Simulation summary

r2SCAN + spin-orbit coupling gives Hf2Ni2AlSb [I-42d] (remark: The undoped crystal's own electrons and holes change the coefficient by 10 μV/K or more up to 10¹⁹ per cm³ at 600 K and up to 10²⁰ at 900 K, and the second set's often at heavier doping and lower temperature too. Those values, of which some even have their sign reversed, hang on the gap, and on giving electrons and holes the same relaxation time. HSE06 gives these bands a gap of 0.59 eV) an intrinsic a-axis thermopower at 300 K of -463 uV/K, an intrinsic a-axis thermopower at 600 K of -290 uV/K, an intrinsic a-axis thermopower at 900 K of -250 uV/K, a thermoelectric power of the undoped crystal parallel to the c axis at 300 K of -329 uV/K, a thermoelectric power of the undoped crystal parallel to the c axis at 600 K of -348 uV/K and a thermoelectric power of the undoped crystal parallel to the c axis at 900 K of -294 uV/K.
r2SCAN gives TbRu3B2 [P6/mmm] a phonon energy ħω below which 50% of the resistivity ρ(77 K) arises of 9.2 meV.
r2SCAN predicts that RbH2PO4·H2O [P2_1/c] has an ion-clamped dielectric constant of 2.23, an ionic contribution to the dielectric constant of 3.42, an index of refraction (n) of 1.49, a birefringence Δn of 0.022, a reflectance in the transparent region below the gap of 0.039 and a high-frequency polarizability α_∞ of 8.85 Å³ per formula unit.
r2SCAN predicts that beta-zinc orthoarsenite has a phonon free energy at 50 K of 62 meV atom⁻¹, a phonon free energy at 100 K of 60 meV atom⁻¹, a phonon free energy at 200 K of 47 meV atom⁻¹, a phonon free energy at 298 K of 27 meV atom⁻¹, a phonon free energy at 600 K of -72 meV atom⁻¹ and a phonon free energy at 1000 K of -258 meV atom⁻¹.
r2SCAN gives Zn4BeS5 [I-4m2] (absolute temperature 300 K) an ω at 50% κ_ph accumulation of 50 1/cm and an ω at 90% κ_ph accumulation of 100 1/cm.
r2SCAN + spin-orbit coupling predicts that CB electrons in BiZnF5 [C2/c] has a Seebeck coefficient at 900 K and a carrier concentration of 1e+18 cm⁻³ of -715 uV/K, a Seebeck coefficient at 900 K and a carrier concentration of 1e+19 cm⁻³ of -517 uV/K, a Seebeck coefficient at 900 K and a carrier concentration of 1e+20 cm⁻³ of -320 uV/K and a Seebeck coefficient at 900 K and a carrier concentration of 1e+21 cm⁻³ of -131 uV/K.
r2SCAN predicts that Cu2GaAlO4 [P-3m1] has a phonon free energy at 50 K of 71 meV atom⁻¹, a phonon free energy at 100 K of 70 meV atom⁻¹, a phonon free energy at 200 K of 61 meV atom⁻¹, a phonon free energy at 298 K of 46 meV atom⁻¹, a phonon free energy at 600 K of -36 meV atom⁻¹ and a phonon free energy at 1000 K of -200 meV atom⁻¹.
r2SCAN predicts that lacroixite (NaAl(PO4)F) has a phonon free energy at 50 K of 90 meV atom⁻¹, a phonon free energy at 100 K of 89 meV atom⁻¹, a phonon free energy at 200 K of 83 meV atom⁻¹, a phonon free energy at 298 K of 71 meV atom⁻¹, a phonon free energy at 600 K of 3 meV atom⁻¹ and a phonon free energy at 1000 K of -140 meV atom⁻¹.
r2SCAN+U gives MgV5O12 [P1] an ω_max of 1014 1/cm, a highest Γ-point LO phonon wavenumber of 1007 1/cm, a mean vibrational frequency of 399 1/cm, a Debye temperature θ_D from the average phonon frequency of 765 K, a largest gap in the phonon spectrum of 63 1/cm and a zero-point energy of 74.1 meV atom⁻¹.
r2SCAN predicts that NdAuGe [P6_3mc] has a single-axis rms displacement u_rms (Nd, 0 K) of 0.037 Å, a single-axis rms displacement u_rms (Au, 0 K) of 0.036 Å and a single-axis rms displacement u_rms (Ge, 0 K) of 0.043 Å.
r2SCAN+rVV10 gives Ag2InGaSe4 [I-4] (absolute temperature 300 K) a frequency at 50% cumulative lattice thermal conductivity for 100 nm grains of 35 1/cm and a frequency at 90% cumulative lattice thermal conductivity for 100 nm grains of 90 1/cm.
r2SCAN gives Sr2La2MgTi3O12 [P1] (remark: signs depend on the cell's orientation) a piezoelectric constant d21 of 4.5 pC/N, a piezoelectric constant d22 of -5.2 pC/N, a piezoelectric constant d23 of -1.9 pC/N, a piezoelectric constant d24 of 1.4 pC/N, a piezoelectric constant d25 of 0.5 pC/N and a piezoelectric constant d26 of -38.7 pC/N.
HSE06 + spin-orbit coupling gives Cu2HgGeTeS3 [Cm] an equilibrium electron-hole pair density of the undoped crystal at 600 K of 8e+15 per cm³ and an equilibrium electron-hole pair density of the undoped crystal at 900 K of 2.6e+17 per cm³.
r2SCAN+U gives Ca4NiO6 [R-3c] a wavenumber of the most intense infrared band of 497 1/cm, a maximum IR mode intensity of 1535 km/mol, an IR intensity summed over all modes of 7189 km/mol and a highest longitudinal-optic (LO) polar mode frequency of 617 1/cm.
r2SCAN+U gives CaLaCrTiO6 [Pc] (at 600 K) a κ_L,a of 2.9 W/(m·K), a LTC along the b-axis of 2.8 W/(m·K) and a κ_L along c of 2.8 W/(m·K).
r2SCAN+rVV10 and r2SCAN gives tellurite (tellurium dioxide) a frequency of the strongest Raman-active phonon of 677 1/cm, an integrated intensity of the strongest Raman line as a percentage of the total of 32, an absolute Raman scattering efficiency of the strongest line of 950 ×10⁻⁹ per cm per sr, a Raman efficiency (total) of 3000 ×10⁻⁹ per cm per sr and an average electronic permittivity ε_el of 4.54. Experiment gives TeO2 (alpha, tetragonal paratellurite, P41212) an electronic permittivity of 5.38 (single crystal, along c, 300 K, FT-IR reflectance).
r2SCAN + spin-orbit coupling gives p-type transport in Sr2InAlS5 [Cmc2_1] a max. power factor/τ (T = 300 K) of 8.6 ×10¹⁰ W/(m K² s), a max. power factor/τ (T = 600 K) of 19 ×10¹⁰ W/(m K² s) and a max. power factor/τ (T = 900 K) of 26 ×10¹⁰ W/(m K² s).
r2SCAN+U predicts that Mg6ZnCoO8 [P4/mmm] (absolute temperature 300 K) has a frequency at 50% cumulative lattice thermal conductivity for 100 nm grains of 213 1/cm and a frequency at 90% cumulative lattice thermal conductivity for 100 nm grains of 407 1/cm.
r2SCAN predicts that CeHf7O16 [P1] has a Kurtz–Perry effective second-harmonic generation coefficient d_KP of 4.98 pm/V, a largest nonlinear optical coefficient d with fundamental and second harmonic polarised in the same direction of 8.24 pm/V and a nonlinear optical Miller delta δ_M of 0.076 pm/V.
r2SCAN predicts that Na2Er2B2TeO10 [P2_1/c] has a static dielectric constant of 9.
HSE06 gives MgHgO2 [C2/c] an ion-clamped dielectric constant of 4.53, an index of refraction (n) of 2.13, a birefringence Δn of 0.270, a reflectance in the transparent region below the gap of 0.130 and a high-frequency polarizability α_∞ of 6.72 Å³ per formula unit.
r2SCAN predicts that Heusler Ru2CrGe has a volume of 13 A^3/atom.
r2SCAN predicts that Zn4TeSe3 [P-43m] has a m_h* (Fröhlich model) of 0.59 m_e and a Fröhlich-model mass m* of conduction electrons of 0.13 m_e.
r2SCAN gives Ba4BiSbO8 [Cmmm] (remark: has imaginary modes) a min. phonon freq. (imag. as negative) of -84 1/cm and an ω_max of 696 1/cm.